Compound  Space group  Case  measured  Theory  Mean atomic volume [Å³ per atom]
Ta<sub>4</sub>Mo  R-3m  ε_[11-20] = +1.5%, uniaxial  -  EAM (force field)  17.6
ordered Sn<sub>0.125</sub>Ge<sub>0.125</sub>Si<sub>0.75</sub>  P3m1  -  -  HSE06  22.0
InCdAs2  P2/m  -  -  HSE06  24.4
Ti<sub>2</sub>Co  I4/mmm  under an applied pressure of 2 GPa  Ti2Co (Fd-3m) at ambient pressure: volume 12.70 Å³/atom (diffraction)  r2SCAN  14.2
K<sub>2</sub>PtSe<sub>2</sub>  Immm  -  -  AM05  27.2
ordered SnS<sub>0.2</sub>Se<sub>0.6</sub>Te<sub>0.2</sub>  R3m  ε_[0001] = +1.5%, uniaxial  -  SevenNet-l3i5 (machine-learned potential)  28.6
Mo<sub>5</sub>RuPtAl  Pmm2  -  -  HISS  14.8
Te<sub>2</sub>As<sub>2</sub>S  R-3m  under an applied pressure of 2 GPa  -  PET-MAD-S 1.6+D3(BJ) (machine-learned potential)  24.4